## Cu3MoO6 (P1)
r²SCAN+U results
ρ: 5.76 g/cc
formation energy ΔE$_{cp}$ relative to the most competing phases: 88 meV atom⁻¹

## Sb1 Te4 Y1 (P4/nmm, No. 129)
r²SCAN+rVV10 results
ρ: 6.66 g/cc
formation energy ΔE$_{cp}$ relative to the most competing phases: 58 meV atom⁻¹
cohesive energy: 3.55 eV/atom
electronic DOS g(E$_{F}$): 0.27 per eV per atom

## ilmenite cadmium metastannate, wavelength: 355, thickness: 2000, diameter: 80, bias: 5, gap: HSE06, bands: semilocal
HSE06, with r²SCAN's spin-orbit correction results
computed photodiode band gap: 2.96 eV

## Ag1 Cu1 In2 S4 (R3m, No. 160)
DFT (r2SCAN) results
total magnetic moment per atom: 0.00 Bohr magnetons per atom

## Ga1 Li1 S1 Se1 Si2 (P-3m1, No. 164)
r²SCAN+rVV10 results
ρ: 3.26 g/cc
formation energy ΔE$_{cp}$ relative to the most competing phases: 76 meV atom⁻¹
cohesive energy: 4.01 eV/atom

## N5 Zr6 (C2/m, No. 12)
linear response in r²SCAN results
electron-phonon coupling strength: 0.62

## Ge2Te (Cmcm)
r²SCAN+rVV10 results
mean atomic volume: 27.8 Å3/atom

## BeTaBO5 (P21/c)
hybrid DFT (HSE06) results
mean atomic volume: 8.5 Å3/atom

## Mn9 Nd7 O28 (Pm, No. 6)
DFT (r2SCAN) results
remark: 4f moments left out
total magnetic moment per atom: 0.00 Bohr magnetons per atom

## B6 O11 Sr2 (P2/c, No. 13)
r²SCAN+rVV10 results
ρ: 2.66 g/cc
formation energy ΔE$_{cp}$ relative to the most competing phases: 128 meV atom⁻¹
cohesive energy: 6.59 eV/atom

## TiO2 (Pbcn)
DD-r²SCANH results
computed E$_{gap}$: 3.98 eV
experimental value: TiO2 (anatase, I41/amd): band gap 3.3 eV (powder, UV-vis diffuse reflectance)

## mullite-type BiMn$_{2}$O$_{5}$, temperature: 300
r²SCAN+U results
four-phonon scattering fraction for heat-carrying modes at 300 K from the Boltzmann transport equation with r2SCAN+U: 6.5 %
MFP above which phonons contribute half of κ$_{L}$ at 300 K from the Boltzmann transport equation with r²SCAN+U: 49.7 nm

## S5 Sc6 (C2/m, No. 12)
DFT (r2SCAN) results
intrinsic London penetration depth from r²SCAN, with any correction for spin-orbit coupling: 94 nm
ξ$_{clean}$ (r²SCAN, incl. spin-orbit coupling correction, if any): 2047 nm
product λ⟨ω²⟩ of EPC constant and mean square phonon frequency in r2SCAN, with any SOC correction: 234 meV²
Allen-Dynes logarithmic average frequency ω$_{ln}$ (r2SCAN, any SOC correction included): 21.5 meV

## ordered YSe$_{0.75}$S$_{0.25}$ (I4/mmm, No. 139)
r²SCAN+rVV10 results
ρ: 5.64 g/cc
formation energy ΔE$_{cp}$ relative to the most competing phases: 19 meV atom⁻¹
cohesive energy: 5.66 eV/atom
electronic DOS g(E$_{F}$): 0.45 per eV per atom

## Mg1 P2 Sn1 (P4$_{1}$2$_{1}$2, No. 92)
DFT (r2SCAN) results
mean atomic volume: 26.2 Å3/atom

## Ba4 In1 O12 Pb2 Tl1 (R-3, No. 148)
r²SCAN+rVV10 results
mean atomic volume: 15.3 Å3/atom

## In1 O6 Sb3 (C2, No. 5)
r²SCAN+rVV10 results
total magnetic moment per atom: 0.00 Bohr magnetons per atom

## Co1 Mn1 Ru1 Sb1 (F-43m, No. 216)
DFT (r2SCAN) results
mean atomic volume: 14.3 Å3/atom

## As1 In1 O6 Si1 (P2/m, No. 10)
hybrid DFT (HSE06) results
computed min. direct gap: 4.64 eV
computed energy gap including spin-orbit interaction: 4.41 eV
ρ: 5.84 g/cc
formation energy ΔE$_{cp}$ relative to the most competing phases: 45 meV atom⁻¹

## (10-12)-oriented O1 Si1 Tm1 surface (P6$_{3}$mc, No. 186)
DFT (r2SCAN) results
remark: may be polar
E$_{surf}$: 1.33 J/m^2

## B4 Sc1 Ta1 (Pbam, No. 55)
DFT (r2SCAN) results
ρ: 7.29 g/cc
formation energy ΔE$_{cp}$ relative to the most competing phases: 276 meV atom⁻¹
cohesive energy: 6.80 eV/atom
electronic DOS g(E$_{F}$): 0.13 per eV per atom

## Ba2CdNbO6 (Fm-3m)
DFT (r2SCAN) results
remark: the magnetic order is undecided
maximum magnetic moment on an individual atom: 0.15 Bohr magnetons
net magnetization: 0.08 T
magnitude of the spin polarisation of the Fermi-level density of states: 73 %
energy change from FM to the most stable non-FM ordering: 1 meV per magnetic atom

## F1 Fe1 H1 O1 (R3m, No. 160), temperature: 300
Boltzmann equation in r²SCAN+rVV10 results
remark: without scattering by spins
orientation-averaged phonon thermal conductivity at 300 K from r²SCAN Boltzmann transport calculations: 4.40 W m⁻¹ K⁻¹
minimum over directions of the lattice thermal conductivity (LTC) at 300 K using r²SCAN with a dispersion correction: 3.97 W m⁻¹ K⁻¹
ratio of κ$_{L}$ in the most conductive direction to that in the least conductive at 300 K (Boltzmann transport, r²SCAN): 1.17

## Pt1 Te4 (R-3m, No. 166)
r²SCAN+D4 results
ρ: 8.74 g/cc
formation energy ΔE$_{cp}$ relative to the most competing phases: 148 meV atom⁻¹
electronic DOS g(E$_{F}$): 0.62 per eV per atom